Simulation summary

compound  space group  case  theory  remark  result  observed
PtTe  R-3m, rhombohedral  (10-11) slab, 13.5 Å thick film  DFT-PBEsol  -  surface formation energy 0.91 J/m2  -
SnCN2H5IBr2  Pm, monoclinic  -  HSE06@PBE  -  calculated VBM–CBM gap 1.54 eV  -
VHfO4  I-4m2, tetragonal  -  MACE-MPA-0 (machine-learned potential)  -  mean atomic volume 12.8 Å³ per atom  -
CuPt-ordered InAlP2  R3m  -  DFT-r2SCAN  doubtful: it includes the strain energy of another functional's geometry  formation enthalpy -0.53 eV atom⁻¹  -
Ta4BC  P4/mcc, tetragonal  vanadium at the Ta position, 1 of 16 replaced  DFT-r2SCAN  doubtful: the cells may differ in a second way, such as a distortion that only some of them made, so their differences needn't come from the stated change  lattice constant a 5.641 Å; unit-cell parameter c 4.928 Å; avg. dopant–NN distance (4 neighbors) 2.366 Å; change in average atomic volume -1.318 %  -
GeSi5N8  Pm, monoclinic  -  DFT-PBE  -  lattice constant a 7.718 Å; b lattice parameter 2.955 Å; unit-cell parameter c 7.741 Å; conventional unit-cell parameter β 119.8 degrees  -
InGaSe2  P-3m1  -  PBE+D3(BJ)  -  CBM effective mass 0.08 m_0  -
TaNbN2  Amm2  (100) surface, 13.3 Å film  DFT-HSE06  -  workfunction 4.09 eV  -
MgGeN2  P3m1, trigonal  (11-20) slab, 9.6 Å thick film  PET-OMat-S (machine-learned potential)  -  surface formation energy 1.06 J/m2  -
Ti2ZrNbGe2Si6  C222  -  DFT-PBEsol  -  avg. distance from Zr to its 10 NNs 2.758 Å  -
B1 TaC  -  (001) slab, 11.2 Å thick film  DFT-PBEsol  -  workfunction 3.95 eV  work function 4.3 eV ((001) face, experiment quoted from Aizawa)
Ni2Fe  I4/mmm, tetragonal  (100) slab, 6.3 Å thick film  DFT-PBE  -  D(E) averaged from about 0.2 eV below to about 0.2 eV above E_F 1.002 states/eV per atom; DOS spin polarization near E_F -65.77 %; maximum site-projected spin moment 2.941 μB  -
AlGaO3  P1, triclinic  neutral Ga vacancy (6-fold site), pure-element reservoirs, 30-atom supercell  DFT-PBE  -  formation enthalpy 9.12 eV  -
Nb3TaN4  P-6m2, hexagonal  -  WC  -  D(E) averaged from about 0.4 eV below to about 0.4 eV above E_F 0.200 states/eV per atom  -
Pd2SbHg  Fm-3m, cubic  neutral Pd-on-Hg antisite, 32-atom supercell  DFT-PBEsol  doubtful  D(E) averaged from about 0.4 eV below to about 0.4 eV above E_F 0.369 states/eV per atom  -
MnO  R-3m, rhombohedral  -  DFT-PBEsol  -  calculated maximum gap around the Fermi energy 0.885 eV; calculated energy of the lowest unoccupied state relative to the highest occupied state 0.885 eV  MnO (Fm-3m): band gap 3.7 eV
hcp Ni  -  (0001) slab, 4.0 Å thick film  DFT-r2SCAN  doubtful: it includes the strain energy of another functional's geometry  surface formation energy 1.98 J/m2  Ni (Fm-3m): mean surface energy 2.28 J/m²
RuCuAl4  I422  (100) surface, 5.9 Å film  DFT-PBEsol  -  workfunction 4.25 eV  -
B1 ScSb  -  (001) slab, 8.8 Å thick film  DFT-PBE  -  surface formation energy 0.54 J/m2  -
GaCuSSe  Cc, monoclinic  (010) slab, 3.9 Å thick film  DFT-PBE  -  mean NN distance 2.265 Å; z_max − z_min of the slab's atomic positions 2.556 Å; shortest interatomic distance d_min 2.216 Å  -
CoNiSi4  P4/mmm  (101) surface, 6.2 Å film  PW91  doubtful  D(E) averaged from about 0.2 eV below to about 0.2 eV above E_F 0.239 states/eV per atom  -
Ga3PSb2  I-4m2, tetragonal  (100) slab, 4.2 Å thick film  DFT-PBE  -  mean NN distance 2.491 Å; z_max − z_min of the slab's atomic positions 4.021 Å; shortest interatomic distance d_min 2.300 Å  -
MnTi3O8  P63mc, hexagonal  -  DFT-PBE  -  lattice constant a 5.938 Å; unit-cell parameter c 8.848 Å  -
In4As3Sb  P-43m, cubic  -  DFT-r2SCAN  -  mean atomic volume 30.2 Å³ per atom  -
HgZnMgTe3  Imm2, orthorhombic  -  r²SCAN+D3(BJ)  -  mean atomic volume 31.9 Å³ per atom  -
PdCo  R-3m, rhombohedral  neutral Co vacancy, 32-atom supercell  DFT-PBEsol  -  average outward breathing displacement of the defect's nearest neighbours 0.014 Å; maximum host-atom displacement 0.078 Å  -
β-Ge3N4  P63/m  neutral Ge interstitial, 28-atom cell, Ge-rich  MACE-MPA-0 (machine-learned potential)  -  formation enthalpy 3.30 eV  -
PtSnSe4  C2/m, monoclinic  -  DFT (LDA)  -  D(E) averaged from about 0.2 eV below to about 0.2 eV above E_F 0.156 states/eV per atom  -
AlB2-type HfB2  -  (11-20) slab, 6.3 Å thick film  DFT-PBEsol  -  D(E) averaged from about 0.2 eV below to about 0.2 eV above E_F 0.362 states/eV per atom  -
AlSb  -  (110) slab, 10.9 Å thick film  DFT-PBE  -  calculated VBM–CBM gap 0.48 eV  bulk AlSb (F-43m): band gap 1.62 eV (300 K)
SnSi2Ge3  P3m1, trigonal  neutral Sn interstitial, 24-atom supercell  DFT-r2SCAN  -  D(E) averaged from about 0.4 eV below to about 0.4 eV above E_F 0.243 states/eV per atom  -
TiPdSi2  Pmc21  (010) surface, 4.8 Å film  DFT-PBEsol  -  electron affinity χ 4.57 eV  -